Computed values

CdI2-type SiS₂ (P3̄m1, no. 164)
functional: r²SCAN+D4
calculated minimum direct band gap: 2.346 eV

WMoO6 (R3m), at 8 GPa
functional: HSE06 hybrid DFT
min. optical phonon freq. at Γ (imag. as negative): -105.6 cm-1

monoclinic ZrTiO₄ (C2, no. 5), +3% biaxial strain in the (001) plane, other dimensions held
functional: evGW0@PBEsol
calculated minimum direct band gap: 5.789 eV
measured: unstrained ZrTiO4 (alloy, Pbcn): band gap = 3.65 eV (diffuse reflectance at room temperature)

trigonal KSbS₂ (P3̄m1, no. 164)
functional: r2SCAN meta-GGA
orientationally averaged effective hole mass (harmonic average): 0.953 m₀

rhombohedral CaSc₂HfO₆ (R3̄, no. 148)
functional: HSE06 hybrid DFT
calculated VBM–CBM gap: 6.3 eV

K2NiF4-type Ca₂SiO₄, +4.5% shear strain between [001] and [100]
functional: rigid-ion Morse (force field)
remark: without LO-TO splitting
highest optical phonon frequency at Γ: 845 cm-1

AgAlSTe (Cc)
functional: DFT (PBEsol)
me*: 0.15 m₀

tetragonal Ge₃Si (P4̄m2, no. 115), at 2 GPa
functional: r2SCAN meta-GGA
cell volume per atom: 22 Å³/atom

hexagonal LaIr₃Ni₂ (P6/mmm, no. 191)
functional: HSE06 hybrid DFT
N(E) within ~0.2 eV of EF: 0.536 states/eV per atom

monoclinic Ge₅C (P2₁, no. 4), +3% uniaxial strain along [010]
functional: DFT (PBEsol)
N(E) within ~0.4 eV of EF: 0.315 states/eV per atom

Hf3ZrC2N2 (Pmm2)
functional: BEEF-vdW
heat of formation: -1.4 eV per atom

monoclinic Sr₆Bi₃IBr₂ (C2/m, no. 12)
functional: HSE06 hybrid DFT
calculated minimum direct band gap: 1.296 eV